DFT results

Q: What does B3PW91 give for WGaInO6 in #163 (-0.5% uniaxial strain along [0001])?
A: The calculated smallest direct gap is 4.602 eV.

Q: What does HSE06 hybrid DFT give for Co2Ni2Mo3Ta in #42 (on the lattice of TaMo3Rh2Co2) (remark: doubtful: the k-mesh, or the interpolation on it, may be too coarse)?
A: The density of electronic states g(E) within roughly 0.2 eV on either side of the Fermi level is 0.559 states/eV per atom.

Q: What does PET-MAD-S 1.6 (machine-learned potential) give for Pt (platinum) in #166?
A: The atomic volume is 15.5 Å³/atom.
Experiment gives Pt (Fm-3m) a volume of 15.09 Å³/atom (diffraction).

Task: estimate the HSE06 hybrid DFT result for MgCuAgSiSe4 in #82.
Answer: calculated density 4.732 g/cm^3, mean distance to the closest neighbouring atom 2.392 Å, cell parameter a 5.763 Å, lattice constant c 11.40 Å and average of the 4 shortest interatomic distances from the Mg site 2.614 Å

Task: estimate the WC result for TiBaS4 in #15 (-1% biaxial strain in the (100) plane).
Answer: calculated smallest direct gap 1.481 eV

Q: What does WC give for TlPt6Cr in #123?
A: The net magnetic moment μ is 0.29 μ_B/atom.

Task: estimate the HSE06+D3(BJ) result for Pt2Sn2TaSe10 in #164 (+1.6% uniaxial strain along [1-100]).
Answer: density of electronic states g(E) within roughly 0.4 eV on either side of the Fermi level 0.158 states/eV per atom, energy relative to the unstrained structure 2.097 meV/atom and uniaxial stress (tension positive) 1.963 GPa

Task: estimate the HSE06 hybrid DFT result for Mn8Ir in #139 (remark: not the ground state; doubtful).
Answer: density of electronic states g(E) within roughly 0.2 eV on either side of the Fermi level 0.779 states/eV per atom

Q: What does DFT (PBEsol) give for Sc2AuAl in P4/mmm?
A: The elastic stiffness c44 is 65.99 GPa.

Task: estimate the r2SCAN meta-GGA result for LiSb3O4Br2 in #38 (+2% biaxial strain in the (100) plane).
Answer: atomic volume 18.3 Å³/atom

Task: estimate the DFT (PBEsol) result for MgZn4S3Se2 in Imm2.
Answer: Debye characteristic temperature from elastic data 305.9 K

Task: estimate the HSEsol result for GaCo6Fe5 in #65.
Answer: net magnetic moment μ 2.08 μ_B/atom